First-principles data

DFT-LDA predicts that Li3CoO4 in Cmmm (remark: not the ground state) has an atomic volume of 8 Å³/atom.
HSE06 hybrid DFT predicts that ZrGe in Cmcm has an atomic volume of 19 Å³/atom.
vdW-DF3-opt1 predicts that CaMgSbCl in R-3m has an atomic volume of 26 Å³/atom.
Stillinger-Weber (force field) predicts that Hg4Se3Te in R3m has an atomic volume of 29 Å³/atom.
PET-OMAD-S+D3(BJ) (machine-learned potential) predicts that In6P2As3Sb in Pmm2 has an atomic volume of 27 Å³/atom.
DFT (PBEsol) predicts that Cd3In3P3Se2S in Cm (at 1.5 GPa) has an atomic volume of 26 Å³/atom.
GFN1-xTB (tight binding) gives Ge3Sn in C2/m an atomic volume of 26 Å³/atom.
In experiments on TaNi2Ga (Fm-3m), the volume is 13.05 Å³/atom (diffraction). DFT-LDA gives TaNi2Ga in P4/mmm an atomic volume of 12 Å³/atom.
DFT (PBEsol) gives CaSn2 in P-3m1 (+1.5% uniaxial strain along [11-20]) an atomic volume of 29 Å³/atom.
BEEF-vdW gives Ru2InSn in P4/mmm an atomic volume of 17 Å³/atom.
WC gives Y2PtAg in Fm-3m an atomic volume of 22 Å³/atom.
optB88-vdW gives MgP2O6 in C2/m an atomic volume of 11 Å³/atom.
PBEsol+U+SOC predicts that CdZn3STe3 in R3m has an atomic volume of 27 Å³/atom.
r2SCAN+rVV10 gives Ca2NiPd in Immm an atomic volume of 20 Å³/atom.
DFT (PBEsol) gives Pt2Ni2GeSi in P4mm an atomic volume of 13 Å³/atom.
r2SCAN meta-GGA gives LaYCuGe in Amm2 an atomic volume of 25 Å³/atom.
CAM-B3LYP+SOC predicts that SbGa3Se4Te2 in Cm has an atomic volume of 32 Å³/atom.
In the lab, PdCu3 (Pm-3m) shows a volume of 12.56 Å³/atom (diffraction). PET-OMAD-S (machine-learned potential) predicts that Cu3Au-type PdCu3 has an atomic volume of 12 Å³/atom.
r2SCAN+SOC predicts that TaAgInSn in Pmmm has an atomic volume of 20 Å³/atom.
Experiment gives Pt3In (Pm-3m) a volume of 15.86 Å³/atom (diffraction). MACE-MPA-0 (machine-learned potential) predicts that L12 Pt3In in Pm-3m has an atomic volume of 17 Å³/atom.
PET-OMat-S+D3(BJ) (machine-learned potential) gives Al5As4Sb in I-4m2 (+1% uniaxial strain along [001]) an atomic volume of 24 Å³/atom.
HSE06 hybrid DFT predicts that AgHg2BSe4 in I-4 (+1.6% biaxial strain in the (001) plane) has an atomic volume of 24 Å³/atom.
AM05 predicts that Na4BaP2 in R-3m has an atomic volume of 25 Å³/atom.
HSE06 hybrid DFT predicts that Pd3Se2 in R32 (at 7.5 GPa) has an atomic volume of 18 Å³/atom.
r2SCAN+SOC gives NbW3 in P42/mmc an atomic volume of 17 Å³/atom.
DFT (PBEsol) predicts that Y3Zn2Ga in P4/mmm has an atomic volume of 22 Å³/atom.
AM05 gives MgCdSSe in P3m1 (at 6 GPa) an atomic volume of 24 Å³/atom.
SevenNet-0 (machine-learned potential) gives CsErS2 in R-3m an atomic volume of 29 Å³/atom.
DFT-LDA predicts that MoFe3Si2 in P4/mmm (-0.8% uniaxial strain along [001]) has an atomic volume of 11 Å³/atom.
r2SCAN+SOC predicts that CaZn2Si in R-3m has an atomic volume of 20 Å³/atom.
r2SCAN meta-GGA predicts that CsRbK2Au2Bi2 in Pm has an atomic volume of 39 Å³/atom.
DFT (PBEsol) predicts that FrLi3S2 in P-3m1 (-1% biaxial strain in the (10-10) plane) has an atomic volume of 32 Å³/atom.